K2NiF4-type Ba2RuO4 (I4/mmm): calculated and measured properties

### Lattice constant c
| source | value | notes |
|---|---|---|
| experiment | 13.43 Å | K2NiF4 type, powder, synthesised at 65 kbar and 1200 C, x-ray diffraction |
| PBE | 13.56 Å | calculated |
| PBEsol | 13.31 Å | calculated |

### Lattice constant a
| source | value | notes |
|---|---|---|
| experiment | 3.99 Å | powder, X-ray diffraction |
| PBEsol | 3.932 Å | calculated |
| PBE | 4.015 Å | calculated |